Simulation summary

At the PBEsol level, cadmium metastannate (space group R32) shows an atomic volume of 13.0 Å³/atom.

At the MACE-MPA-0 (machine-learned potential) level, H2CdSiO4 (space group Pm) (remark: without LO-TO splitting) shows an ω_max(Γ) of 2896 1/cm.

At the PBEsol level, zinc tungsten oxide (space group F-43m) shows an atomic volume of 25.9 Å³/atom. In the lab, ZnWO4 (P2/c) shows a volume of 11.07 Å³/atom (293 K, diffraction).

According to LDA, rubidium tribromoplumbate (space group Pm-3m) (on the lattice of RbCdBr3) has a conduction-band effective mass of 0.07 m0.

According to LDA, the magnesium zinc fluoride Mg3ZnF8 (space group Pmmm) has a Voigt–Reuss–Hill shear modulus of 46.41 GPa and a polycrystalline Young's modulus (Hill) of 122.3 GPa.

At the PBEsol level, IrRhCo2 intermetallic (space group P2/m) shows an atomic volume of 12.7 Å³/atom.

At the LDA level, the magnesium cadmium indium selenide MgCdIn4Se8 (space group F-43m) shows an atomic volume of 25.7 Å³/atom.

According to r2SCAN+rVV10, CoFePtNi intermetallic (space group Pmmm) (remark: doubtful: it includes the strain energy of another functional's geometry) has a heat of formation of -0.22 eV per atom.

At the revPBE level, fcc elemental tantalum shows a density of electronic states g(E) within roughly 0.2 eV on either side of the Fermi level of 1.184 states/eV per atom and an average Fermi velocity of 5.736 10⁵ m/s.

At the HSE03 level, a two-dimensional (2D) nanosheet of Sc2Se2Te (-0.75% biaxial strain in its plane) shows a calculated energy gap of 0.97 eV.

According to PET-OMAD-S (machine-learned potential), the lanthanum nickel zinc sulfide La2NiZnS6 (space group R-3) (at 2 GPa) has an atomic volume of 18.7 Å³/atom.

At the r²SCAN level, NbAl2 intermetallic (space group I4/mmm) shows a density of electronic states g(E) within roughly 0.2 eV on either side of the Fermi level of 0.609 states/eV per atom and an average Fermi velocity of 5.234 10⁵ m/s.